{"compound": "Bi4GeS8", "space_group": "F-43m", "method": "r2SCAN", "V/N [A^3/atom]": 27.9}
{"compound": "Ba₅Sb₂P", "space_group": "#15", "method": "r2SCAN+rVV10", "V/N [A^3/atom]": 42.4}
{"compound": "ordered Li₄Mg₁.₅Zn₁.₅S₅", "space_group": "#25", "method": "r2SCAN", "V/N [A^3/atom]": 18.1}
{"compound": "Bi₂Mo₅Ti₂", "space_group": "#139", "method": "rev-vdW-DF2", "V/N [A^3/atom]": 18.9}
{"compound": "α-GeSe", "system": "nonmagnetic calculation", "method": "r2SCAN+rVV10", "V/N [A^3/atom]": 23.6, "observed": "GeSe (Pnma): volume = 22.91 Å³/atom (diffraction)"}
{"compound": "CuLi₁₃K₂Si₄O₁₆", "space_group": "#12", "method": "r2SCAN", "V/N [A^3/atom]": 10.5}
{"compound": "Fe₁₀Si₃Te₃", "space_group": "#11", "method": "r2SCAN", "V/N [A^3/atom]": 16.9}
{"compound": "Ge₄Se₇F₂", "space_group": "#5", "method": "r2SCAN+rVV10", "V/N [A^3/atom]": 26.1}